tetragonal HLuO (space group P4/nmm) by HSE06 hybrid DFT => net moment 0.00 μB/atom
Na2HfS3 (space group C2/m) by r2SCAN meta-GGA => net moment 0.00 μB/atom
rock-salt FRb (space group Fm-3m) by r2SCAN+U => volume 22.4 Å³/atom; vs experiment: volume = 22.43 Å³/atom (diffraction)
orthorhombic CoMnO6Pt2 (space group Cmmm) by r2SCAN meta-GGA => net moment 0.40 μB/atom
orthorhombic CrNaO4Si (space group Imma) by r2SCAN+U => energy of formation -2.50 eV/atom
K2AgBi (space group Cmcm) by r2SCAN+rVV10 => density 4.72 g/cm³, cohesive energy 2.29 eV/atom
tetragonal B2BeO7Y2 (space group P-42_1m) by HSE06 hybrid DFT => volume 9.6 Å³/atom
GaGeAsSe (space group P-3m1) by r2SCAN+rVV10 => energy of formation -0.34 eV/atom
monoclinic K2O7S2 (space group Cm) by DFT (PBE) => energy of formation -1.61 eV/atom; vs experiment: K2O7S2 (C2/c): formation enthalpy = -1986.6 kJ/mol (298 K)
hexagonal CuLuO2 (space group P6_3/mmc) by DFT (PBE) => volume 14.9 Å³/atom
K3Sc3Zr2O10 (space group C2/m) by r2SCAN+rVV10 => net moment 0.00 μB/atom
hexagonal CSi3V5 (space group P6_3/mcm) by r2SCAN meta-GGA => density 5.47 g/cm³, energy above competing phases 23 meV/atom, cohesive energy 5.64 eV/atom, states at Fermi level 0.73 per eV per atom
monoclinic B3LaO6 (space group P2_1) by DFT (PBE) => energy of formation -2.73 eV/atom
perovskite-type YRh3B (space group Pm-3m) by r2SCAN meta-GGA => net moment 0.11 μB/atom
orthorhombic F6Ga2Zr (space group Pnnm) by DFT (PBE) => net moment 0.00 μB/atom
BiMnO3 (space group Pnma) by HSE06 hybrid DFT => calculated least direct gap 2.87 eV, density 8.53 g/cm³; vs experiment: BiMnO3 (monoclinic distorted perovskite, C2/c): band gap = 0.9 eV (powder, soft X-ray emission and absorption); BiMnO3 (perovskite): density = 8.43 g/cm³ (from unit-cell volume)
cubic CeCr4Mn3O12 (space group Im-3) by r2SCAN+U => volume 10.2 Å³/atom
Cr2Si4O11 (space group R3) by r2SCAN+U => density 2.96 g/cm³, energy above competing phases 30 meV/atom
BaThO3 (space group R-3c) by DD-r2SCANH with spin-orbit coupling => excess of the least direct gap over the band gap by DD-r2SCANH 0.00 eV
LaTiTaO6 (space group C2) by DFT (PBE) => net moment 0.00 μB/atom
trigonal BaFeGaO4 (space group P321) by r2SCAN+U => volume 16.1 Å³/atom
monoclinic K2O5V3 (space group Cm) by r2SCAN+U => volume 11.9 Å³/atom
tetragonal AlCuS4Sn (space group I-4) by HSE06 hybrid DFT => calculated least direct gap 2.32 eV
perovskite KNiF3 (space group Pm-3m) by r2SCAN+U+rVV10 => energy of formation -2.68 eV/atom